Simulation summary

CaVB4 (P6/mmm) was studied in PET-MAD-S 1.6 (machine-learned potential), where its volume equals 9.7 Å³/atom.
Within r²SCAN, AlSb (aluminum antimonide) is found to have a volume of 29.5 Å³/atom. In experiments on it, the volume is 28.86 Å³/atom (diffraction).
NbTa8 (No. 139) was studied in SevenNet-l3i5 (machine-learned potential), where its volume equals 18.3 Å³/atom.
Within MACE-MPA-0 (machine-learned potential), Mo2Co3Si4 (No. 44) is found to have a volume of 14.0 Å³/atom.